Calculated properties

Compound, Symmetry, Case, Theory, Remark, Result, experimental value
Fe, -, "(110) film, about 11 Å thick, with Rh for the outermost Fe", DFT (PBEsol), doubtful, E_vac − EF 4.63 eV, -
AlSb (aluminum antimonide), -, "(110) face, 8.7 Å film", DFT (LDA), doubtful: it includes the strain energy of another functional's geometry, surface formation energy 0.70 J/m2, -
ZnO (zinc oxide), -, "(101̄0) face, 5.7 Å film", DFT (r2SCAN), -, EA 4.29 eV, electron affinity = 4.6 eV ((10-10) face)
(112̄0) VWCN surface, R3m, 6.1 Å film, DFT (r2SCAN), -, "near-Fermi-level density of states (DOS, window half-width ≈ 0.2 eV) 0.428 states/eV per atom", -
SnSiO4, Cmmm, "neutral Si vacancy, under +0.8% of biaxial strain in the (001) plane ({001} on the underlying tetragonal axes), 24-atom cell, from the pure elements", MACE-MPA-0+D3(BJ) (machine-learned potential), -, formation enthalpy 13.44 eV, -
BiSbTe₃, Cm, -, PBE+D3(BJ), -, formation enthalpy -0.18 eV atom⁻¹, -
Si (silicon), -, "(001) face, 5.5 Å film, hydrogen-capped", vdW-DF-cx, -, EA 3.41 eV, -
Mg₃Cd₃SeTe₅, Cm, -, DFT (LDA), -, V/N 32.2 Å³ per atom, -
chalcopyrite CuGaTe2, I-42d, "(110) surface, 6.4 Å film", HSE03, -, ionization potential 5.39 eV, -
GaSe (gallium selenide), C2/m, "two-dimensional crystal, 2 layers", r²SCAN+D3(BJ), -, EA 3.62 eV, GaSe (phase not stated): electron affinity = 3.35 eV
InBi (indium bismuthide), F4̄3m, "(110) face, 9.7 Å film", WC, -, surface formation energy 0.34 J/m2, -
2H-WTe2, P63/mmc, -, rVV10, doubtful: it includes the strain energy of another functional's geometry, formation enthalpy 0.10 eV atom⁻¹, "WTe2 (Pmn21): formation enthalpy = -38 kJ/mol (single crystal, 298.15 K, fluorine combustion calorimetry)"
VCoSb, F4̄3m, "Co_V× center, 24-atom cell, from the pure elements", DFT (PBEsol), doubtful, formation enthalpy 0.50 eV, -
rock-salt PbSe, Fm-3m, "(001) surface, 12.4 Å film", PBE0@PBE, -, ionization potential 5.15 eV, -
WCrS2Se2, P3m1, "As substituting for S (next to 3 Cr), under -2% of biaxial strain in the (0001) plane, 1 in 8", DFT (LDA), doubtful: it includes the strain energy of another functional's geometry, ΔE_sub 1.68 eV, -
(101̄1) PtCu surface, R3̄m, 9.2 Å film, SevenNet-0 (machine-learned potential), -, surface formation energy 1.57 J/m2, -
CoFe, Pm-3m, "(110) surface, 7.9 Å film", DFT (PBEsol), -, net magnetization 2.21 Bohr magnetons per atom, -
NbWS4, C2/m, -, PBE+D3(BJ), -, average interlayer distance d 5.967 Å, -
(101̄0) ε-tantalum nitride surface, P6̄2m, 12.0 Å film, DFT (PBEsol), -, E_vac − EF 4.45 eV, "TaN (phase not stated): work function = 4.3 eV (film, approximate, gate metal)"
Mg3Se2S, Cmc21, -, MACE-MPA-0 (machine-learned potential), -, formation enthalpy -1.31 eV atom⁻¹, -
Ti5Te4, I4/m, "neutral Ti vacancy (12-fold site), 27-atom cell, Te-rich", DFT (PBE), -, formation enthalpy 0.23 eV, -
Sb₄S₃Se₃, Pmc2₁, "two-dimensional crystal, 2 layers", MACE-MPA-0+D3(BJ) (machine-learned potential), -, cleavage energy 0.55 J/m2, -
Mg₂CdC₃N₆, C2/m, -, DFT (PBEsol), -, conduction-band effective mass 1.05 mₑ, -
HfSiO₄ (hafnium silicate), Fmmm, -, DFT (r2SCAN), doubtful: it includes the strain energy of another functional's geometry, formation enthalpy -3.24 eV atom⁻¹, "HfSiO4 (hafnon (zircon structure), I41/amd): formation enthalpy = -2050.6 kJ/mol (298 K, drop solution calorimetry)"